DFT results

## cubic Y<sub>2</sub>O<sub>3</sub> (Ia-3)
r²SCAN results
theoretical band gap E<sub>g</sub>: 4.67 eV
observed: band gap = 5.6 eV (approximate)

## Cd2SiO4 (Fd-3m)
r²SCAN results
magnetization M: 0.00 μ_B/atom

## NaLiB12C2 (Pm)
GW (G₀W₀@r2SCAN) results
theoretical band gap E<sub>g</sub>: 2.53 eV

## Ca2Au (I4/mmm)
PBEsol results
ΔH<sub>f</sub>: -0.52 eV per atom

## cubic BaSn (Pm-3m)
r2SCAN+rVV10 results
solar-weighted absorptance of a planar surface: 37 %
plasmonic FOM (−Re ε/Im ε) at 800 nm: 0.52

## tetragonal NbB<sub>2</sub> (I4<sub>1</sub>/amd)
r²SCAN results
ΔH<sub>f</sub>: -0.74 eV per atom
observed: NbB2 (P6/mmm): formation enthalpy = -198 kJ/mol (298 K, calorimetry)

## rhombohedral Na<sub>5</sub>Sr<sub>4</sub>Nb<sub>7</sub>O<sub>24</sub> (R3)
G₀W₀@r2SCAN, before the exciton results
theoretical E<sub>g</sub> (G0W0, no excitonic correction): 4.74 eV

## Li4MgP2 (R3m)
r²SCAN results
theoretical density: 1.79 g/cm^3
energy relative to competing phases: 22 meV/atom
cohesive energy: 2.93 eV per atom

## hexagonal Sc<sub>2</sub>Ru<sub>12</sub>P<sub>7</sub> (P-6)
r²SCAN results
mean atomic volume: 13.8 Å^3/atom

## monoclinic YTeBr (P2<sub>1</sub>/m)
HSE06 results
theoretical band gap E<sub>g</sub>: 2.16 eV

## Bi2InSe4I (R3m)
r2SCAN+rVV10 results
average electron effective mass: 0.58 m_0

## cubic TlWO<sub>3</sub> (Pm-3m)
PBEsol results
ΔH<sub>f</sub>: -1.68 eV per atom

## KNbMoO6 (R3m)
r²SCAN results
mean atomic volume: 13.6 Å^3/atom

## cubic PdBeSi (F-43m)
PBEsol results
magnetization M: 0.00 μ_B/atom

## monoclinic Nb<sub>2</sub>O<sub>4</sub>(TeO<sub>3</sub>) (C2)
r2SCAN, of the electrons alone, at long wavelengths results
linear birefringence: 0.138
optical refractive index: 2.290

## LiYb2Pt2 (Immm)
r²SCAN results
remark: the magnetic order is undecided
magnetization M: 0.08 μ_B/atom